DFT results

We ran PBE on intermetallic FeCoPd2 (space group #225) (on the lattice of FeCoMn2) and found that its D(E) averaged from about 0.2 eV below to about 0.2 eV above E_F is 1.363 states/eV per atom, its mean carrier speed at the Fermi energy is 2.617 10⁵ m/s, its spin polarisation in the vicinity of the Fermi level is -60.65 % and its largest local magnetic moment (spin contribution) is 2.761 μ_B.
We ran rev-vdW-DF2 on ordered Sn0.25Ge0.75Te (space group #6) and found that its lattice parameter a is 4.574 angstrom, its unit-cell parameter b is 4.267 angstrom, its cell parameter along the c axis is 11.91 angstrom, its density is 6.054 g/cc, its average nearest-neighbor distance is 2.814 angstrom and its conventional-cell β is 91.07 degrees.
We ran r²SCAN on intermetallic TiNbCo6 (space group #123) (+1.5% biaxial strain in the (001) plane, other dimensions held) and found that its average nearest-neighbor distance is 2.535 angstrom, its distance from niobium to the closest atom in its first coordination shell is 2.560 angstrom and its longest center-to-vertex distance in the Nb coordination polyhedron is 2.565 angstrom.
When Si3As4 (space group #159) (-2.4% biaxial strain in the (0001) plane) is calculated with PET-MAD-S 1.6+D3(BJ) (machine-learned potential), the cell volume per atom is 22.0 Å³ per atom.
We ran PBE on InB2N3 (space group #156) and found that its cell volume per atom is 9.0 Å³ per atom.
When VWN2 (space group Pmm2) is calculated with LDA, the cell volume per atom is 9.1 Å³ per atom.
We ran r²SCAN on ordered Si0.5Ge2.5N4 (space group #6) and found that its distance from nitrogen to the closest atom in its first coordination shell is 1.734 angstrom and its longest center-to-vertex distance in the N coordination polyhedron is 1.870 angstrom.
When intermetallic FeGa (space group #221) (on the lattice of RuGa) is calculated with MACE-MPA-0 (machine-learned potential) (remark: without LO-TO splitting), the top zone-centre optical mode is 176 1/cm.
When ordered ZnSe0.25Te0.75 (space group #121) is calculated with Stillinger-Weber (force field), the wavenumber of the lowest-lying optical phonon at the Brillouin zone centre (negative if imaginary) is 89.29 1/cm.
When intermetallic Mn2FePtNi4 (space group #25) (+1.5% biaxial strain in the (010) plane) is calculated with PBEsol, the D(E) averaged from about 0.2 eV below to about 0.2 eV above E_F is 1.199 states/eV per atom, the spin polarisation in the vicinity of the Fermi level is 21.56 %, the largest local magnetic moment (spin contribution) is 3.157 μ_B, the strain-induced change in total energy is 3.833 meV per atom and the average of the two in-plane principal stresses (tension taken as positive) is 3.411 GPa.
When ordered Hf0.5Zr0.5O2 (space group #115) is calculated with PBEsol, the cell volume per atom is 11.0 Å³ per atom.
When In2GeSiO7 (space group #8) is calculated with PBE, the lattice parameter a is 6.718 angstrom, the unit-cell parameter b is 8.860 angstrom, the cell parameter along the c axis is 4.885 angstrom, the density is 5.176 g/cc, the average nearest-neighbor distance is 1.773 angstrom and the conventional-cell β is 102.5 degrees.
When Re2YSiC (space group #63) is calculated with PBE, the D(E) averaged from about 0.2 eV below to about 0.2 eV above E_F is 0.428 states/eV per atom.
We ran PBE on Mg3Sb2 (space group Pn-3m) and found that its ΔH_f is -0.26 eV atom⁻¹. In experiments on Mg3Sb2 (P-3m1), the formation enthalpy is -300.1 kJ/mol.
When Hg3STe2 (space group #156) (+1.5% uniaxial strain along [0001], other dimensions held) is calculated with PBEsol (remark: without LO-TO splitting), the top zone-centre optical mode is 226 1/cm.
When the thallium strontium lead iodide Tl2SrPbI6 (space group #12) is calculated with HSE06@PBE, the calculated minimum vertical band gap is 3.172 eV.
We ran LDA on Pt3Fe (space group P4/mmm) (+1.6% uniaxial strain along [100], other dimensions held) and found that its calculated band gap is 0.00 eV.
When Sn2GeSiO8 (space group #65) is calculated with PBEsol, the bulk modulus is 226 GPa.
We ran r2SCAN0 on rhombohedral TiBaO3 (space group #160) and found that its calculated band gap is 5.05 eV. Experimentally, TiBaO3 (P4mm) has a band gap of 3.1 eV (undoped, approximate).
We ran PBEsol on the titanium vanadium oxide TiVO4 (space group #11) (-2% uniaxial strain along [010]) and found that its lattice parameter a is 5.755 angstrom, its unit-cell parameter b is 3.596 angstrom, its cell parameter along the c axis is 9.113 angstrom, its density is 2.868 g/cc, its average nearest-neighbor distance is 1.781 angstrom and its distance from oxygen to the closest atom in its first coordination shell is 1.693 angstrom.
We ran MS2 on Sn2RbAs3O12 (space group #148) (on the lattice of RbSn2P3O12) and found that its electron effective mass m* is 0.41 m_0.
We ran r²SCAN on InPbSe2 (space group P4/mmm) (on the lattice of InPbS2) and found that its D(E) averaged from about 0.2 eV below to about 0.2 eV above E_F is 0.280 states/eV per atom and its mean carrier speed at the Fermi energy is 6.587 10⁵ m/s.
When Ga2Al2P3As (space group #6) (-0.8% uniaxial strain along [100]) is calculated with PBE (remark: doubtful), the electron effective mass m* is 0.31 m_0.
When Cs6OBr4 (space group R-3c) is calculated with PBE, the lattice parameter a is 14.04 angstrom, the cell parameter along the c axis is 17.65 angstrom, the density is 3.748 g/cc and the average nearest-neighbor distance is 3.206 angstrom.
We ran r²SCAN on β-quartz SiO2 (+3% uniaxial strain along [0001], other dimensions held) and found that its electron effective mass m* is 0.52 m_0. Experiment gives SiO2 (amorphous) an electron mass of 0.5 m_e (film, tunnelling effective mass, thermally grown thin oxide, Fowler-Nordheim tunnelling).
When MnSO4 (space group Cmcm) (spins alternating (001) planes) is calculated with r2SCAN+rVV10, the magnetic moment per atom is 0.00 Bohr magnetons per atom.
When the indium arsenide InAs (space group #59) is calculated with PET-OMat-S (machine-learned potential), the cell volume per atom is 23.4 Å³ per atom. Experimentally, InAs (F-43m) has a volume of 27.79 Å³/atom (diffraction).
We ran PBEsol on intermetallic Co2GaAl2 (space group #156) and found that its cell volume per atom is 13.2 Å³ per atom.
When Sn2GePb (space group P3m1) is calculated with LDA, the D(E) averaged from about 0.2 eV below to about 0.2 eV above E_F is 0.220 states/eV per atom and the mean carrier speed at the Fermi energy is 4.123 10⁵ m/s.
When NbAsI (space group Cm) is calculated with PET-OMat-S (machine-learned potential), the wavenumber of the lowest-lying optical phonon at the Brillouin zone centre (negative if imaginary) is 40.60 1/cm.
We ran PBE on elpasolite-type InAgCs2F6 and found that its wavenumber of the lowest-lying optical phonon at the Brillouin zone centre (negative if imaginary) is 59.39 1/cm.
When C5Ge2Si5 (space group #25) is calculated with PBEsol, the D(E) averaged from about 0.4 eV below to about 0.4 eV above E_F is 0.222 states/eV per atom.